According to r2SCAN meta-GGA, tetragonal Sn2Pb2Se2TeS in No. 123 (1/1 superlattice) has a crystal density of 6.907 g/cm³, a mean nearest-neighbour distance of 2.993 Å, a unit cell dimension a of 4.359 Å, a c of 12.27 Å, an average distance from Te to its 6 nearest neighbors of 3.130 Å and an average distance from S to its 6 nearest neighbors of 3.024 Å.
At the DFT (PBE) level, tetragonal ordered MgTe0.5Se0.5 in No. 123 (1/1 superlattice) shows a crystal density of 4.436 g/cm³, a mean nearest-neighbour distance of 2.872 Å, a unit cell dimension a of 4.078 Å, a c of 5.745 Å, an average distance from Se to its 6 nearest neighbors of 2.880 Å and an average distance from Te to its 6 nearest neighbors of 2.880 Å.
At the DFT (PBEsol) level, trigonal CdHgZn2S4 in No. 156 (1/1 superlattice) shows a crystal density of 5.391 g/cm³, a mean nearest-neighbour distance of 2.375 Å, a unit cell dimension a of 3.940 Å, a c of 13.10 Å, an average distance from Cd to its 4 nearest neighbors of 2.488 Å and an average distance from Hg to its 4 nearest neighbors of 2.516 Å.
When CaSe (Fm-3m) is measured, the density is 3.8 g/cm³ (cubic, 298 K) and a = 5.932 Å (B1). According to DFT (PBEsol), rocksalt calcium selenide has a crystal density of 3.897 g/cm³, a mean nearest-neighbour distance of 2.938 Å, a unit cell dimension a of 5.876 Å and an average distance from Se to its 6 nearest neighbors of 2.938 Å.
At the DFT (PBEsol) level, SrEuTl4 in P-6m2 (1 + 1 superlattice) shows a crystal density of 9.904 g/cm³, a mean nearest-neighbour distance of 3.127 Å, a unit cell dimension a of 5.066 Å, a c of 7.974 Å, an average distance from Sr to its 14 nearest neighbors of 3.633 Å and an average distance from Eu to its 14 nearest neighbors of 3.598 Å.
At the DFT (PBE) level, CuAu-ordered GaAs0.5P0.5 (1/1 superlattice) shows a crystal density of 4.580 g/cm³, a mean nearest-neighbour distance of 2.421 Å, a unit cell dimension a of 3.976 Å, a c of 5.627 Å, an average distance from P to its 4 nearest neighbors of 2.406 Å and an average distance from As to its 4 nearest neighbors of 2.466 Å.
According to DFT (PBE), Y4AlGaN6 in P-3m1 (1 + 1 superlattice) has a crystal density of 5.773 g/cm³, a mean nearest-neighbour distance of 2.318 Å, a unit cell dimension a of 3.344 Å, a c of 15.93 Å, an average distance from Al to its 6 nearest neighbors of 2.231 Å and an average distance from Ga to its 6 nearest neighbors of 2.259 Å.
According to r2SCAN meta-GGA, In3Ga3P2As2Sb2 in Pmm2 (1 + 1 superlattice) has a crystal density of 5.244 g/cm³, a mean nearest-neighbour distance of 2.526 Å, a unit cell dimension a of 4.214 Å, a b-axis lattice constant of 4.215 Å, a c of 17.99 Å and an average distance from In to its 4 nearest neighbors of 2.657 Å.
According to DFT (PBEsol), rhombohedral AgSn in No. 166 has a crystal density of 8.918 g/cm³, a mean nearest-neighbour distance of 2.922 Å, a unit cell dimension a of 3.326 Å, a c of 13.21 Å and an average distance from Sn to its 12 nearest neighbors of 3.124 Å.
When CaMg2Bi2 (P-3m1) is measured, the density is 5.8 g/cm³ (Al2CaSi2 type, direct density measurement) and a = 4.724, c = 7.651 Å (173 K, diffraction). At the r2SCAN meta-GGA level, trigonal CaMg2Bi2 in No. 164 shows a crystal density of 5.594 g/cm³, a mean nearest-neighbour distance of 2.996 Å, a unit cell dimension a of 4.747 Å, a c of 7.706 Å and an average distance from Bi to its 7 nearest neighbors of 3.096 Å.
According to DFT (PBE), TiZrN2 in P-6m2 has a crystal density of 6.379 g/cm³, a mean nearest-neighbour distance of 2.198 Å, a unit cell dimension a of 3.076 Å, a c of 5.307 Å and an average distance from Ti to its 6 nearest neighbors of 2.178 Å.
When Ti2Ga (P63/mmc) is measured, a = 4.51 Å (NiAs type). At the DFT (PBEsol) level, Ti2Ga in P63/mmc shows a crystal density of 5.880 g/cm³, a mean nearest-neighbour distance of 2.621 Å, a unit cell dimension a of 4.474 Å, a c of 5.390 Å and an average distance from Ga to its 11 nearest neighbors of 2.784 Å.
Experimentally, Cu3Se2 (umangite, tetragonal, P-421m) has a density of 6.604 g/cm³ (298 K, natural mineral). According to DFT (PBEsol), tetragonal Cu3Se2 in No. 99 has a crystal density of 7.143 g/cm³, a mean nearest-neighbour distance of 2.427 Å, a unit cell dimension a of 3.780 Å, a c of 5.670 Å and an average distance from Se to its 5 nearest neighbors of 2.487 Å.
At the r2SCAN meta-GGA level, tetragonal NaLiBi2Te4 in No. 119 (1/1 superlattice) shows a crystal density of 6.356 g/cm³, a mean nearest-neighbour distance of 3.121 Å, a unit cell dimension a of 6.241 Å, a c of 12.86 Å, an average distance from Na to its 6 nearest neighbors of 3.177 Å and an average distance from Li to its 6 nearest neighbors of 3.164 Å.
According to DFT (PBE), monoclinic CsK3Cd2Hg2Sb4 in No. 10 (2/2 superlattice) has a crystal density of 4.981 g/cm³, a mean nearest-neighbour distance of 3.170 Å, a unit cell dimension a of 8.490 Å, a b-axis lattice constant of 4.904 Å, a c of 21.83 Å and a conventional unit-cell parameter β of 90.36 °.
At the DFT (PBEsol) level, orthorhombic Li4In2SbAs in No. 51 (2/2 superlattice) shows a crystal density of 5.073 g/cm³, a mean nearest-neighbour distance of 2.774 Å, a unit cell dimension a of 4.705 Å, a b-axis lattice constant of 6.723 Å, a c of 9.397 Å and an average distance from Sb to its 8 nearest neighbors of 2.890 Å.
According to DFT (PBE), monoclinic AlGaNP in No. 6 (3/3 superlattice) has a crystal density of 3.746 g/cm³, a mean nearest-neighbour distance of 2.056 Å, a unit cell dimension a of 5.854 Å, a b-axis lattice constant of 10.57 Å, a c of 6.088 Å and a conventional unit-cell parameter β of 90.01 °.
According to DFT (PBEsol), Mg2SnSiO6 in R3 has a crystal density of 4.924 g/cm³, a mean nearest-neighbour distance of 1.878 Å, a unit cell dimension a of 5.051 Å, a c of 13.34 Å and an average distance from Mg to its 3 nearest neighbors of 2.018 Å.
At the DFT (PBE) level, ZrHfGe2 in Pmmm shows a crystal density of 8.985 g/cm³, a mean nearest-neighbour distance of 2.758 Å, a unit cell dimension a of 3.830 Å, a b-axis lattice constant of 3.968 Å, a c of 5.046 Å and an average distance from Hf to its 4 nearest neighbors of 2.758 Å.
According to DFT (PBEsol), monoclinic HfNbVTiSi8 in No. 8 (1/1 superlattice) has a crystal density of 5.740 g/cm³, a mean nearest-neighbour distance of 2.484 Å, a unit cell dimension a of 13.59 Å, a b-axis lattice constant of 3.539 Å, a c of 7.158 Å and a conventional unit-cell parameter β of 90.05 °.
According to DFT (PBEsol), trigonal Cd2SiGeN4 in No. 156 (2/2 superlattice) has a crystal density of 6.229 g/cm³, a mean nearest-neighbour distance of 1.877 Å, a unit cell dimension a of 3.193 Å, a c of 23.04 Å, an average nearest-neighbor distance for germanium atoms of 1.749 Å and an average nearest-neighbor distance for silicon atoms of 1.636 Å.
According to DFT (PBEsol), orthorhombic ordered MnAs0.5P0.5 in No. 26 (3/3 superlattice) has a crystal density of 7.204 g/cm³, a mean nearest-neighbour distance of 2.284 Å, a unit cell dimension a of 9.660 Å, a b-axis lattice constant of 5.889 Å, a c of 5.246 Å and an average distance from P to its 8 nearest neighbors of 2.387 Å.
According to DFT (PBEsol), AlCdC2Ni6 in P4/mmm (1 + 1 superlattice) has a crystal density of 8.008 g/cm³, a mean nearest-neighbour distance of 2.028 Å, a unit cell dimension a of 3.763 Å, a c of 7.549 Å, an average distance from Al to its 12 nearest neighbors of 2.586 Å and an average distance from Cd to its 12 nearest neighbors of 2.745 Å.
Measurements on Pt (Fm-3m) find a density of 21.45 g/cm³ (pure). According to DFT (PBE), hexagonal platinum in No. 194 has a crystal density of 20.68 g/cm³, a mean nearest-neighbour distance of 2.781 Å, a unit cell dimension a of 2.781 Å, a c of 9.359 Å and an average distance from Pt to its 12 nearest neighbors of 2.809 Å.